First-principles data

When silicon incorporated on the boron sublattice in tungsten tetraboride (Immm) (+1.5% biaxial strain in the (001) plane, 1/32 doping) is calculated with DFT-PBEsol, the lattice constant a is 3.002 Å, the lattice constant b is 5.026 Å, the lattice constant c is 5.795 Å, the mean distance from the doped site to its 4 nearest neighbours is 2.073 Å and the change in volume per atom is 0.722 %.
We ran DFT-PBEsol on TiHfCN (R-3m) and found that its lattice constant a is 3.129 Å, its lattice constant c is 30.44 Å, its density is 9.740 g/cm³, its mean distance to the nearest neighbour is 2.186 Å and its shortest distance between two atoms is 2.158 Å.
We ran DFT-PBEsol on silicon incorporated on the germanium sublattice in GeSSe (C2) (1 out of 12) and found that its lattice constant a is 10.84 Å, its lattice constant b is 5.776 Å, its lattice constant c is 5.577 Å, its mean distance from the doped site to its 4 nearest neighbours is 2.215 Å and its change in volume per atom is -0.436 %.
When C15 ScAl2 (Fd-3m) is calculated with DFT-PBEsol, the lattice constant a is 7.527 Å, the density is 3.082 g/cm³, the mean distance to the nearest neighbour is 2.814 Å and the mean distance from Al to its 6 nearest neighbours is 2.661 Å. Experimentally, ScAl2 (Fd-3m) has a = 7.58 Å (powder XRD) and a density of 3.017 g/cm³ (X-ray density).
When ZnSiSb2 (R3m) is calculated with DFT-PBEsol, the lattice constant a is 4.269 Å, the lattice constant c is 20.73 Å, the density is 5.133 g/cm³, the mean distance to the nearest neighbour is 2.575 Å and the shortest distance between two atoms is 2.543 Å.
When Zn substituting for Tl in NaTlIn2C2 (P-6m2) (1 in 4) is calculated with DFT-PBEsol, the lattice constant a is 3.692 Å, the lattice constant c is 9.935 Å, the mean distance from the doped site to its 18 nearest neighbours is 3.542 Å and the change in volume per atom is -1.069 %.
When silicon incorporated on the arsenic sublattice (site 3 of 5) in ordered In0.8Al0.2As (R3m) (Si doping level: 6.67%) is calculated with DFT-PBEsol, the lattice constant a is 4.239 Å, the lattice constant c is 52.02 Å, the mean distance from the doped site to its 4 nearest neighbours is 2.552 Å and the change in volume per atom is -0.449 %.
We ran DFT-PBEsol on ordered Ga0.5Al0.5Sb (P3m1) and found that its lattice constant a is 4.340 Å and its lattice constant c is 21.23 Å.
When a freestanding sheet of ZrPtS2Se2 is calculated with DFT (r2SCAN), the lattice constant a is 3.675 Å, the lattice constant b is 6.104 Å and the height between the outermost atoms is 3.187 Å.
We ran DFT-PBEsol on a silicon substitutional in a sheet of carbon (1 out of 32) and found that its lattice constant a is 2.481 Å, its height between the outermost atoms is 1.242 Å, its mean distance from the doped site to its 3 nearest neighbours is 1.755 Å and its change in area per atom is 1.592 %.
We ran DFT-PBE on Na2CuO2 (Immm) and found that its lattice constant a is 3.001 Å, its lattice constant b is 4.549 Å, its lattice constant c is 9.927 Å, its density is 3.469 g/cm³, its mean distance to the nearest neighbour is 2.132 Å and its shortest distance between two atoms is 1.994 Å.
We ran DFT-PBEsol on lead incorporated on the antimony sublattice in anti-Th3P4-type La4Sb3 (Pb doping level: 8.33%) and found that its lattice constant a is 9.586 Å, its mean distance from the doped site to its 8 nearest neighbours is 3.350 Å and its change in volume per atom is 0.575 %.